First-principles data

Crystal & Space group & Functional & Result & lab value \\
\hline
Ta$_2$NiH & C2/m & DFT-r2SCAN & heat of formation -0.26 eV/atom & - \\
NaRhGeO$_4$ & Pnma & DFT-r2SCAN & density 5.06 g/cc; energy above the convex hull of competing phases 8 meV per atom; crystal binding energy relative to isolated atoms 4.68 eV/atom & - \\
NiAs-type MgSe & P6$_3$/mmc & DFT-HSE06 & computed energy gap 3.38 eV & MgSe (zinc blende, F-43m): band gap = 4.05 eV (300 K) \\
CsZnAs & Imma & DFT-r2SCAN & heat of formation -0.54 eV/atom & - \\
LaGaO$_3$ & Imma & DFT-r2SCAN & density 7.23 g/cc; energy above the convex hull of competing phases -15 meV per atom; crystal binding energy relative to isolated atoms 6.02 eV/atom & LaGaO3 (perovskite, Pnma): density = 7.208 g/cm³ (from unit-cell volume) \\
BaGaSiH & P3m1 & r2SCAN+rVV10 & density 4.79 g/cc; energy above the convex hull of competing phases -16 meV per atom; crystal binding energy relative to isolated atoms 3.65 eV/atom & - \\
In$_2$ZrOF$_4$ & Pnma & DFT-HSE06 & computed lowest direct bandgap 2.89 eV & - \\
Ag$_3$O & P$\bar{3}$1m & DFT-r2SCAN & average volume per atom 15.3 A^3/atom & volume = 15.16 Å³/atom (diffraction) \\